formula	space group	system	experiment	theory	remark	volume per atom [Å³/atom]
HfNi4S4	I-42m	-0.5% biaxial strain in the (110) plane	-	PET-MAD-S 1.6 (machine-learned potential)	-	16
Mg$_2$NiGaO$_6$	R3, no. 146	(0001)-plane biaxial strain: -0.5%	-	MACE-MPA-0 (machine-learned potential)	-	10
Hf$_3$Ta$_2$WN$_6$	P3m1, no. 156	+3% [11$\bar{2}$0] uniaxial strain	-	DFT (PBEsol)	-	11
BiSbSeTe$_2$	C2, no. 5	1 GPa	-	optB88-vdW	-	32
InF$_3$ (indium fluoride)	R$\bar{3}$c, no. 167	-	volume = 15.19 Å³/atom (diffraction)	PET-MAD-S 1.6 (machine-learned potential)	-	14
Ge$_5$MoRh$_4$	P4/mmm, no. 123	-	-	DFT (PBEsol)	-	14
W$_2$Ru	I4/mmm, no. 139	-	-	r2SCAN+rVV10	-	15
AuAgCl6	P312	-	-	HSE06 hybrid DFT	-	25
Ba$_2$ScAgO$_4$	P4/mmm, no. 123	-	-	HSE06 hybrid DFT	-	18
Li$_4$CdN$_2$	C2/m, no. 12	-	-	r2SCAN+D4	-	11
La$_2$NP	P4/nmm, no. 129	-	-	DFT (PBEsol)	-	23
Ti$_2$RuSi$_2$	P4/mbm, no. 127	-	-	DFT (PBEsol)	-	14
SrPbCu$_4$O$_6$	C2/m, no. 12	-	-	DFT (PBEsol)	-	13
UAu$_4$Al	F$\bar{4}$3m, no. 216	-	-	rVV10	-	21
B1 yttrium antimonide	-	-	volume = 29.28 Å³/atom (diffraction)	HSE06 hybrid DFT	-	30
Ti$_2$Sb	Pnma, no. 62	-	-	DFT (PBEsol)	-	18
cyclohexaselenium (selenium)	-	-	volume = 27.51 Å³/atom (diffraction)	vdW-DF3-opt2	-	26
Sc$_2$PtPdGa$_2$	P$\bar{6}$m2, no. 187	-	-	SevenNet-l3i5 (machine-learned potential)	-	17
NaSbSe$_2$	R$\bar{3}$m, no. 166	-	-	r2SCAN meta-GGA	-	26
Pb4Sn2S3Se3	Cm	-1.5% biaxial strain in the (100) plane	-	DFT-LDA	-	25
Sr$_2$AlNbO$_6$ (strontium aluminum niobate)	P4/mmm, no. 123	+1% [001] uniaxial strain	-	SevenNet-l3i5+D3(BJ) (machine-learned potential)	-	12
orthorhombic silicon diselenide	Ibam, no. 72	(001)-plane biaxial strain: +1.5%	unstrained SiSe2 (Ibam): volume = 28.28 Å³/atom (diffraction)	DFT-LDA	doubtful: it relaxed to a cell whose proportions differ from the given one's by over 8%	26
Ga$_3$As$_2$Se	P$\bar{3}$m1, no. 164	-	-	MS-B86bl	-	19
MgY$_2$Ag	P4mm, no. 99	-	-	PET-OMat-S (machine-learned potential)	-	26
MoSbF$_6$	R$\bar{3}$, no. 148	-	-	r2SCAN meta-GGA	-	15
YPd$_2$Al	P6$_3$/mmc, no. 194	(0001)-plane biaxial strain: +1%	-	BLYP	-	20
In$_4$B$_3$N$_6$P	R3m, no. 160	-	-	PET-OMat-S (machine-learned potential)	-	13
NaLu$_2$NbO$_6$	R3, no. 146	R3 site ordering, fraction of unlike pairs = 100%	-	r2SCAN meta-GGA	-	13
HgIn4As4S	R3m	-	-	DFT (PBEsol)	-	28
ZnMoN$_2$	P$\bar{6}$m2, no. 187	-	-	SevenNet-0 (machine-learned potential)	-	11
C$_4$H$_{12}$I$_4$N$_2$	P$\bar{1}$, no. 2	-	volume = 14.74 Å³/atom (295 K, diffraction)	HSE06+D3	-	15
InGa$_6$P$_3$As$_4$	R3m, no. 160	-	-	DFT (PBEsol)	-	22